Experiment gives LuBa2Cu3O6 (P4/mmm) a volume of 14.55 Å³/atom (diffraction). When LuBa2Cu3O6 in P4/mmm is calculated with PET-MAD-S 1.6 (machine-learned potential), the volume is 14.6 Å3/atom.